crystal; symmetry; system; observed; theory; remark; result
GaSc5N6; P-6m2; -; -; PET-OMat-S+D3(BJ) (machine-learned potential); -; "modulus of rigidity (Hill average) 70.12 GPa; Hill Young's modulus E_H 184.3 GPa; Poisson's ratio ν_H in the Hill approximation 0.314; longitudinal acoustic velocity (polycrystalline average) 7.997 km/s; S-wave velocity of the polycrystalline material 4.165 km/s; elastic-constant Debye temperature T_D 590.7 K"
RuSi (ruthenium monosilicide); P2_13; cell parameters taken from CoSi; -; PET-OMAD-S (machine-learned potential); -; "modulus of rigidity (Hill average) 195.0 GPa; Hill Young's modulus E_H 523.4 GPa; elastic modulus C11 814.0 GPa; elastic modulus C12 422.1 GPa; elastic modulus C44 194.3 GPa; Poisson's ratio ν_H in the Hill approximation 0.342"
ordered AlAs0.5Sb0.5; R3m; -; -; PET-OMAD-S (machine-learned potential); -; "modulus of rigidity (Hill average) 31.27 GPa; Hill Young's modulus E_H 79.23 GPa; elastic modulus C11 102.3 GPa; elastic modulus C12 33.63 GPa; elastic modulus C13 31.58 GPa; elastic modulus C33 112.2 GPa"
M-YTaO4; C2/c; -; YTaO4 (P2/c): Young's modulus 182 GPa (film, nanoindentation); PBE; -; "modulus of rigidity (Hill average) 67.32 GPa; Hill Young's modulus E_H 175.1 GPa; Poisson's ratio ν_H in the Hill approximation 0.300; longitudinal acoustic velocity (polycrystalline average) 5.660 km/s; S-wave velocity of the polycrystalline material 3.023 km/s"
Pb2SnTiO6; P4mm; -; -; PBE; doubtful: the cell is unstable against strain in DFT; "modulus of rigidity (Hill average) 36.90 GPa; Hill Young's modulus E_H 97.73 GPa; elastic modulus C11 237.3 GPa; elastic modulus C12 66.10 GPa; elastic modulus C13 75.39 GPa; elastic modulus C33 75.84 GPa"
MoCu5; P6322; -; -; PET-MAD-S 1.6 (machine-learned potential); -; "modulus of rigidity (Hill average) 51.42 GPa; Hill Young's modulus E_H 139.7 GPa; elastic modulus C11 261.2 GPa; elastic modulus C12 149.1 GPa; elastic modulus C13 91.33 GPa; elastic modulus C33 292.8 GPa"
Ba3ZnP2O; P4/mmm; -; -; MACE-MPA-0 (machine-learned potential); -; "modulus of rigidity (Hill average) 13.26 GPa; Hill Young's modulus E_H 35.08 GPa; elastic modulus C11 51.75 GPa; elastic modulus C12 19.45 GPa; elastic modulus C13 11.61 GPa; elastic modulus C33 123.5 GPa"
W2TiRuO8; P2/m; -; -; SevenNet-l3i5 (machine-learned potential); doubtful: it relaxed to a cell whose proportions differ from the given one's by over 8%; "modulus of rigidity (Hill average) 58.72 GPa; Hill Young's modulus E_H 161.2 GPa"